Simulation summary

Calculations on β-Si3N4 (0001) (thickness t = 4.4 Å) with AM05 yield a calculated minimum direct band gap of 1.307 eV. In the lab, bulk Si3N4 (cubic spinel, Fd-3m) shows a band gap of 4.8 eV (powder, soft X-ray absorption and emission spectroscopy).

With PBEsol, we obtain for a two-dimensional crystal of Bi4Te5S a formation enthalpy of -0.21 eV atom⁻¹.

With PBEsol, we obtain for GaAlSe3 (010) in Cc, no. 9 (thickness t = 10.3 Å) a valence band maximum below the vacuum level of 6.00 eV.

Calculations on Cu2AgSn in Fm-3m, no. 225 with WC yield a density of states N(E) averaged over approximately EF ± 0.4 eV of 0.222 states/eV per atom.